Calculated properties

compound & symmetry & case & lab value & method & volume [Å³/atom] \\
\hline
tetragonal YSc₂AlN₄ & No. 139 & - & - & PBE & 12 \\
TiCo6Ge6 & P6/mmm & -1% biaxial strain in the (11-20) plane & - & MACE-MPA-0 (machine-learned potential) & 13 \\
monoclinic ordered W₀.₅Mo₀.₅O₃ & No. 11 & at 8 GPa & - & PBEsol & 13 \\
cubic BaTeO₄ (barium tellurate) & No. 216 & - & BaTeO4 (P21/c): volume = 16.71 Å³/atom (295 K, diffraction) & PBE & 22 \\
BaSbCl & Cc & - & - & PBE & 38 \\
CdZnSe2 & R3m & - & - & PBE & 27 \\
cubic W₆PtCu & No. 200 & - & - & PET-OMat-S (machine-learned potential) & 16 \\
tetragonal CuAlO₂ (copper aluminum oxide) & No. 99 & - & CuAlO2 (R-3m): volume = 10.04 Å³/atom (diffraction) & MACE-MPA-0 (machine-learned potential) & 12 \\
tetragonal TiMoRu₂ & No. 123 & - & - & PBEsol & 14 \\
WNbC & P3m1 & - & - & PBEsol & 13 \\
monoclinic PdCo₂NiO₄ & No. 10 & -2.25% biaxial strain in the (100) plane & - & CHGNet 0.3.0 (machine-learned potential) & 10 \\
orthorhombic AlTaO₄ (aluminum tantalate) & No. 36 & -3% uniaxial strain along [001] & unstrained AlTaO4 (C2/m): volume = 11.73 Å³/atom (diffraction) & PBE & 12 \\
SnGe2 & C2/m & +2% biaxial strain in the (001) plane & - & PBE+D3 & 29 \\
In3GaS4 & I-42m & - & - & PBEsol & 23 \\
orthorhombic Zn₂Cd₄SeTe₅ & No. 25 & +2.4% biaxial strain in the (010) plane & - & r²SCAN & 33 \\
orthorhombic ordered Hf₀.₅Zr₀.₅O₂ & No. 65 & -1.6% uniaxial strain along [001] & - & PET-OMat-S (machine-learned potential) & 13 \\